{"compound": "rhombohedral BaPb2C2O6F2", "space_group": "R-3m, rhombohedral", "system": "In dopant on a Pb site, substituted fraction x = 1/8", "method": "r2SCAN+rVV10", "calculated widest gap near the Fermi level [eV]": 2.043, "calculated gap between filled and empty levels [eV]": 1.135}
{"compound": "monoclinic tin zirconium selenide Sn2Zr3Se8", "space_group": "C2/m, monoclinic", "system": "Li dopant on a Sn site, substituted fraction x = 1/4", "method": "HSE06", "remark": "doubtful: a missing or small moment may come from starting with too little spin, or none", "calculated widest gap near the Fermi level [eV]": 0.970, "calculated gap between filled and empty levels [eV]": 0.000}
{"compound": "orthorhombic Sn3GeSe4", "space_group": "Pmn21, orthorhombic", "system": "P dopant on a Se site (site 2 of 3), substituted fraction x = 1/16", "method": "HSE06", "calculated widest gap near the Fermi level [eV]": 0.341, "calculated gap between filled and empty levels [eV]": 0.000}
{"compound": "zinc blende InP", "space_group": "F-43m, cubic", "system": "Te dopant on an In site, substituted fraction x = 1/16", "method": "LDA", "calculated widest gap near the Fermi level [eV]": 0.510, "calculated gap between filled and empty levels [eV]": 0.000, "measured": "undoped InP (sphalerite, F-43m): band gap 1.35 eV (at Γ)"}
{"compound": "HP2-SiS2", "method": "B3LYP", "calculated widest gap near the Fermi level [eV]": 4.382, "calculated gap between filled and empty levels [eV]": 4.382}
{"compound": "Hg3ZnSeTe3", "space_group": "Pmm2", "system": "Sb substituting for Hg (next to 2 Se and 2 Te), 1 in 12", "method": "HSE06", "calculated widest gap near the Fermi level [eV]": 0.842, "calculated gap between filled and empty levels [eV]": 0.000}
{"compound": "monoclinic scandium aluminum oxide Sc3AlO6", "space_group": "C2/m, monoclinic", "system": "Zr dopant on a Sc site (5-fold site), substituted fraction x = 1/12", "method": "HISS", "calculated widest gap near the Fermi level [eV]": 3.917, "calculated gap between filled and empty levels [eV]": 2.095, "net spin moment of the cell [μB]": 1, "largest spin moment on one atom [μB]": 0.416}
{"compound": "Sr3AlO4H", "space_group": "I4/mcm", "method": "vdW-DF2", "calculated widest gap near the Fermi level [eV]": 4.760, "calculated gap between filled and empty levels [eV]": 4.760}
{"compound": "cubic beryllium zinc telluride Be3ZnTe4", "space_group": "P-43m, cubic", "method": "HSE06", "calculated widest gap near the Fermi level [eV]": 2.678, "calculated gap between filled and empty levels [eV]": 2.678}
{"compound": "monoclinic calcium copper fluoride CaCuF5", "space_group": "C2/c, monoclinic", "method": "HSE06", "remark": "not the ground state", "calculated widest gap near the Fermi level [eV]": 4.683, "calculated gap between filled and empty levels [eV]": 2.566, "largest spin moment on one atom [μB]": 1.343}
{"compound": "monoclinic ZrGe2N4", "space_group": "Cc, monoclinic", "method": "HSE06", "calculated widest gap near the Fermi level [eV]": 2.703, "calculated gap between filled and empty levels [eV]": 2.703}
{"compound": "monoclinic lutetium oxide LuO2", "space_group": "C2/m, monoclinic", "system": "Ti dopant on a Lu site, substituted fraction x = 1/8", "method": "r2SCAN", "calculated widest gap near the Fermi level [eV]": 0.829, "calculated gap between filled and empty levels [eV]": 0.000}
{"compound": "anatase TiO2", "space_group": "I41/amd, tetragonal", "system": "Bi dopant on a Ti site, substituted fraction x = 1/10", "method": "optB86b-vdW", "calculated widest gap near the Fermi level [eV]": 1.327, "calculated gap between filled and empty levels [eV]": 0.094, "measured": "undoped TiO2 (anatase, I41/amd): band gap 3.2 eV"}
{"compound": "triclinic lithium thallium manganese bromide Li2TlMnBr6", "space_group": "P-1, triclinic", "system": "neutral native Li interstitial, 30 atoms per supercell", "method": "HSE06", "calculated widest gap near the Fermi level [eV]": 2.442, "calculated gap between filled and empty levels [eV]": 0.179, "net spin moment of the cell [μB]": 13, "largest spin moment on one atom [μB]": 4.592}
{"compound": "3R beta-CuCNS", "space_group": "R3m", "method": "PBE0-1/3", "calculated widest gap near the Fermi level [eV]": 4.945, "calculated gap between filled and empty levels [eV]": 4.945, "measured": "optical gap 3.6 eV (β, p-type, absorption edge at 345 nm, diffuse reflectance)"}
{"compound": "RbScSe2O6", "space_group": "P63mc", "method": "AK13", "calculated widest gap near the Fermi level [eV]": 4.906, "calculated gap between filled and empty levels [eV]": 4.906, "measured": "optical gap 4.9 eV (298 K, UV-vis diffuse reflectance)"}
{"compound": "Cd2STe", "space_group": "R3m", "method": "r2SCAN0", "calculated widest gap near the Fermi level [eV]": 1.610, "calculated gap between filled and empty levels [eV]": 1.610}
{"compound": "orthorhombic Cd2HgSe2Te", "space_group": "Imm2, orthorhombic", "method": "CAM-B3LYP+SOC", "calculated widest gap near the Fermi level [eV]": 2.691, "calculated gap between filled and empty levels [eV]": 2.691}
{"compound": "monoclinic Ga4AlAsSb4", "space_group": "Cm, monoclinic", "system": "neutral Sb on the Ga site (site 2 of 4), 30 atoms per supercell", "method": "HSE06", "calculated widest gap near the Fermi level [eV]": 0.404}
{"compound": "tetragonal Li2BF5", "space_group": "I41/amd, tetragonal", "system": "neutral F vacancy (4-fold site), 32 atoms per supercell", "method": "r2SCAN", "calculated widest gap near the Fermi level [eV]": 6.694, "calculated gap between filled and empty levels [eV]": 1.036}
{"compound": "epsilon-Ag2V4O11", "method": "DD-RSH-CAM", "calculated widest gap near the Fermi level [eV]": 3.290, "calculated gap between filled and empty levels [eV]": 3.290, "measured": "Ag2V4O11 (C2/m): band gap 2.0 eV (nanostructure, diffuse reflectance)"}
{"compound": "orthorhombic AtCl3", "space_group": "Cmc21, orthorhombic", "system": "Br dopant on a Cl site (site 3 of 3), substituted fraction x = 1/24", "method": "LDA", "calculated widest gap near the Fermi level [eV]": 1.040, "calculated gap between filled and empty levels [eV]": 1.040}
{"compound": "IrTe6I3", "space_group": "R-3c", "method": "HSE06+D3", "calculated widest gap near the Fermi level [eV]": 1.535, "calculated gap between filled and empty levels [eV]": 1.535}
{"compound": "Ba2CdSb2", "space_group": "Ibam", "system": "Li substituting for Cd, 25% Li", "method": "HSE06", "calculated widest gap near the Fermi level [eV]": 0.842, "calculated gap between filled and empty levels [eV]": 0.000}
{"compound": "Mg2CdZnS4", "space_group": "I-42m", "method": "rev-vdW-DF2", "calculated widest gap near the Fermi level [eV]": 2.263, "calculated gap between filled and empty levels [eV]": 2.263}
{"compound": "monoclinic Ba8BO15", "space_group": "Cm, monoclinic", "method": "HSE06", "calculated widest gap near the Fermi level [eV]": 2.716, "calculated gap between filled and empty levels [eV]": 0.575, "largest spin moment on one atom [μB]": 0.081}
{"compound": "monoclinic MnSb4Se7", "space_group": "C2/m, monoclinic", "system": "neutral Sb vacancy (6-fold site), 36 atoms per supercell", "method": "HSE06", "remark": "not the ground state; doubtful: the moment doesn't fit the electron count, so bands are partly filled on this k-mesh", "calculated widest gap near the Fermi level [eV]": 0.883, "calculated gap between filled and empty levels [eV]": 0.000, "net spin moment of the cell [μB]": 12.5, "largest spin moment on one atom [μB]": 4.382}
{"compound": "ecandrewsite (ZnTiO3)", "system": "Mg dopant on a Zn site, substituted fraction x = 1/8", "method": "DD-r2SCANH", "calculated widest gap near the Fermi level [eV]": 5.381, "calculated gap between filled and empty levels [eV]": 5.381, "measured": "undoped ZnTiO3 (R-3): band gap 3.06 eV"}
{"compound": "CsK2CoO2", "space_group": "I4/mmm", "system": "Ba substituting for Cs, 1 in 5", "method": "HSE06", "remark": "doubtful: the moment doesn't fit the electron count, so bands are partly filled on this k-mesh", "calculated widest gap near the Fermi level [eV]": 2.299, "calculated gap between filled and empty levels [eV]": 0.000, "net spin moment of the cell [μB]": 9.752, "largest spin moment on one atom [μB]": 1.949}
{"compound": "Nb2WMo2S10", "system": "Re substituting for Mo (site 2 of 2) in a sheet, 1 in 4", "method": "MS-PBEl", "calculated widest gap near the Fermi level [eV]": 1.147, "calculated gap between filled and empty levels [eV]": 0.000}
{"compound": "rhombohedral AgNCO", "space_group": "R-3, rhombohedral", "system": "B dopant on a N site, substituted fraction x = 1/12", "method": "r2SCAN", "remark": "doubtful: the cell isn't fully relaxed", "calculated widest gap near the Fermi level [eV]": 1.297, "calculated gap between filled and empty levels [eV]": 0.959}
{"compound": "KCuHfS3", "space_group": "Cmcm", "system": "neutral Cu vacancy, 36-atom cell", "method": "DD-RSH-CAM", "calculated widest gap near the Fermi level [eV]": 1.339, "largest spin moment on one atom [μB]": 0.094, "measured": "KCuHfS3 (Cmcm): optical gap 1.7 eV (roughly, at an unstated temperature, by diffuse reflectance, on a powder)"}